First-principles data

At the r2SCAN+rVV10 level, gold trifluoride in P6_122, No. 178 shows a bulk modulus of 32 GPa.
According to r2SCAN, Ru3Ta in Fm-3m, No. 225 has a bulk modulus of 251 GPa.
According to r2SCAN, ScTiIn2 in P4/mmm has a bulk modulus of 83 GPa.
According to r2SCAN, B6NbSc2 in P6/mmm, No. 191 has a bulk modulus of 231 GPa.
According to r2SCAN+rVV10, TlBiHgTe3 in Cmcm has a bulk modulus of 30 GPa.
According to r2SCAN, BaGeO6SrTi in R3m, No. 160 has a bulk modulus of 181 GPa.
According to r2SCAN, CuScZn in Amm2, No. 38 has a bulk modulus of 104 GPa.
According to PBE, Ce2In8Rh in P4/mmm, No. 123 has a bulk modulus of 61 GPa. In the lab, it shows a bulk modulus of 71.4 GPa (tetragonal Ho2CoGa8 type, powder, 295 K, high-pressure x-ray diffraction).